DFT results

ZrPdPtSiGe (space group C222, orthorhombic), periodic 2/2 multilayer | GGA-PBEsol | reflectance at 589 nm: 50.08 % | refractive index at 589 nm: 3.008 | extinction coefficient k at 589 nm: 2.835 | refractive index at 193 nm: 1.853 | extinction coefficient k at 193 nm: 2.076
TiPt2S6 (space group R-3, rhombohedral) | HSE06+D3 | calculated band gap: 1.9 eV
CaLaTeSe (space group P4mm), 2 + 2 superlattice | HSE12 | calculated band gap: 0.0 eV
OsRuN4 (space group Pmn2_1, orthorhombic), periodic 2/2 multilayer | r²SCAN | mass density: 10.67 g/cc | average nearest-neighbor distance: 1.595 angstrom | unit-cell parameter a: 2.693 angstrom | b: 9.811 angstrom | lattice parameter c: 4.092 angstrom | average bond length from Ru to its 6 closest atoms: 2.088 angstrom
AgCu2I2Br2 (space group Cmm2, orthorhombic), periodic 1/1 multilayer | PET-MAD-S 1.6 (machine-learned potential) | B_0: 21 GPa
Ta5Mn (space group Cmmm, orthorhombic) | LDA | density of states within about 0.4 eV of the Fermi energy: 1.011 states/eV per atom
Cr3Ge (space group P6_3/mmc, hexagonal) | optB86b-vdW | volume: 12 Å³/atom
elemental antimony (space group I4_1/amd, tetragonal) | PBEsol+D3(BJ) | density of states within about 0.4 eV of the Fermi energy: 0.520 states/eV per atom
L21 TaCo2Al | WC | density of states within about 0.4 eV of the Fermi energy: 0.524 states/eV per atom | spin polarization P close to the Fermi level: 3.23 % | maximum local spin moment: 0.969 μ_B [expt.: ordered moment = 0.75 μB (for Co)]
BaSrNi2Zn2Si4 (space group C222) | HSE | density of states within about 0.4 eV of the Fermi energy: 0.357 states/eV per atom
MnIr5 (space group Cmmm, orthorhombic) | GGA-PBEsol | E_form: -0.1 eV/atom
YCd3 (space group Fm-3m, cubic) | r²SCAN | density of states within about 0.4 eV of the Fermi energy: 0.301 states/eV per atom
ordered Ba0.5Sr0.5Se0.25S0.25Te0.5 (space group Pm, monoclinic), periodic 2/2 multilayer | HSE | E_form: -2.1 eV/atom
Ag2SiTeSe2 (space group Cmc2_1, orthorhombic) | GGA-PBEsol | volume: 26 Å³/atom
MgAlGaSe4 (space group P222), 1 + 1 superlattice | SCAN (remark: doubtful) | reciprocal of the direction-averaged inverse hole effective mass: 1.253 m_e
ordered Li0.5Na0.5Ta0.5Nb0.5Se3 (space group Amm2, orthorhombic), periodic 2/2 multilayer | GGA-PBEsol | reciprocal of the direction-averaged inverse hole effective mass: 0.683 m_e
LaAlY2Ag4 (space group P4/mmm, tetragonal), periodic 1/1 multilayer | GGA-PBEsol | volume: 22 Å³/atom
Pt2Mo-type MoNi2 | r²SCAN | volume: 12 Å³/atom
YLuLa6O2 (space group Pmma, orthorhombic), periodic 2/2 multilayer | r²SCAN+D3(BJ)-ATM | volume: 27 Å³/atom
La2FeRuGe2 (space group P-4m2, tetragonal), periodic 1/1 multilayer | MACE-MPA-0 (machine-learned potential) | Debye characteristic temperature from elastic data: 253.0 K
TiPt2Se3S3 (space group R3, rhombohedral), periodic 1/1 multilayer | rev-vdW-DF2 | effective mass of electrons: 1.17 m_e
LuScMn2Ru2Si2Ge2 (space group C222, orthorhombic), periodic 1/1 multilayer | optPBE-vdW | calculated band gap: 0.0 eV
Y4PTeSe2 (space group P2/m, monoclinic) | MACE-MPA-0 (machine-learned potential) | E_form: -1.7 eV/atom
HfVSe4 (space group P-3m1, trigonal), periodic 2/2 multilayer | rev-vdW-DF2 | net magnetic moment μ: 0.2 μB per atom